r2SCAN gives A15 elemental tantalum a ρ of 16.19 g/cm3, an average nearest-neighbor distance of 2.726 Å, a unit-cell parameter a of 5.295 Å and a Ta-site bond distance averaged over the first neighbor shell of 3.051 Å. Experiment gives it a = 5.281 Å (A15 (beta-W type), 85 K, powder X-ray diffraction). Experiment gives Ta (cubic, Im-3m) a density of 16.4 g/cm³.
r2SCAN gives indium metal (Immm, No. 71) a DOS within ~0.4 eV of EF of 0.436 states/eV per atom.
AM05 predicts that Na₃LiB₄C₄ (P-6m2, No. 187) (remark: doubtful: the gap is so narrow that the bands may be crossed or inverted) has a computed energy gap of 0.12 eV.
GAM predicts that ScAl₃S₄F₄ (P3m1, No. 156) has an electron effective mass m* of 1.31 m_e.